Calculated properties

Crystal  Symmetry  System  Theory  Remark  Result  expt.
triclinic nickel(II) hexafluoroantimonate (NiSb2F12)  P-1  -  mBJ  -  net magnetic moment μ 0.13 μB per atom  -
W5Ge3Si7  Fmm2  -  MACE-MPA-0 (machine-learned potential)  -  lowest optical phonon frequency at Γ (imaginary shown as negative) 91.10 cm-1  -
Ga5P2Bi3  Imm2  -1.5% biaxial strain in the (100) plane  PBE  doubtful: the k-mesh, or the interpolation on it, may be too coarse  density of states N(E) averaged over approximately EF ± 0.2 eV 0.070 states/eV per atom  -
tetragonal O8 Sn5 Zn3  P4mm  in the unit cell of Cd3Sn5O8  PBE+D3(BJ)  -  mean NN distance 2.186 angstrom; mean bond length between the Zn site and its 4 nearest neighbours 2.050 angstrom  -
tetragonal tungsten(VI) oxide  P4/nmm  biaxial ε∥ = -1%, (001) plane  r²SCAN  doubtful  orientationally averaged effective hole mass (harmonic average) 1.583 m_e  -
CsCl-type cesium iodide  -  at p = 8 GPa  r²SCAN  -  cell volume per atom 36.3 Å^3/atom  CsI (Pm-3m) at ambient pressure: volume 47.62 Å³/atom (diffraction)
RuPt4  I4/mmm  -  PBE  -  cell volume per atom 15.2 Å^3/atom  -
monoclinic Hg3 S2 Se1  C2  +2% biaxial strain in (001), no Poisson relaxation  PBE+D3(BJ)  -  mean in-plane normal stress in the tension-positive convention 0.774 GPa  -
tetragonal Cr6 N2 Rh1 Ru1  P4/mmm  -  r2SCAN+rVV10  doubtful: it includes the strain energy of another functional's geometry  heat of formation -0.09 eV per atom  -
zinc-blende gallium phosphide  -  -  GLLB-SC  -  electron effective mass 0.31 m_e  electron mass 0.35 m_e (zincblende, X minimum)
Fe2CoNi5  Pmmm  -  r²SCAN  doubtful: it includes the strain energy of another functional's geometry  heat of formation -0.12 eV per atom  -
tetragonal Co2 Ir1 Pd2 Si5  P4mm  at p = 9 GPa  PBE  -  density of states N(E) averaged over approximately EF ± 0.2 eV 0.550 states/eV per atom  -
hexagonal ordered AlSe0.5S0.5  P-6m2  -  r2SCAN+rVV10  -  electron effective mass 0.51 m_e  -
Be2Ir4GaAl  R-3m  -1.6% biaxial strain in the (0001) plane  r²SCAN  -  strain perpendicular to the (0001) plane 1.556 %  -
Mg2SnGeO6  R3  -  PBEsol  doubtful: it includes the strain energy of another functional's geometry  heat of formation -2.22 eV per atom  -
I1 P1 Zn2  -  ultrathin sheet  PET-OMAD-S (machine-learned potential)  -  mean in-plane stiffness (2D Young's modulus) 47.18 N/m  -
nickel phosphorus trisulfide (NiPS3)  -  ultrathin sheet  PBEsol  not the ground state  net magnetic moment μ 0.35 μB per atom  -
NaLuS2  R-3m  -  PBEsol+D3  -  electron effective mass 0.45 m_e  -
ordered WTe0.75S1.25  -  ultrathin sheet, isotropic in-plane strain of -1.5%  PBEsol  doubtful  work function φ 5.01 eV  -
cotunnite-type barium hydride  -  -  PBE0@PBE  -  computed band gap Eg 4.37 eV  -
orthorhombic ordered Ba0.5Sr0.5RuO3  Imm2  at p = 5 GPa  PBEsol  -  cell volume per atom 12.0 Å^3/atom  -
zinc-blende aluminum nitride  -  in the unit cell of GaN  LDA  -  orientationally averaged effective hole mass (harmonic average) 0.615 m_e  -
ordered WS1.5Se0.5  -  ultrathin sheet, εxx = +1.5%, other strain components zero, x ∥ shortest lattice vector  Stillinger-Weber (force field)  -  energy relative to the unstrained structure 2.482 meV/atom; σ2D (uniaxial, tensile positive) 1.824 N/m  -
monoclinic ordered Cd0.25Hg0.25Zn0.5S  Cm  biaxial ε∥ = -1%, (100) plane  HSE06@PBE  -  computed minimum direct band gap 1.866 eV  -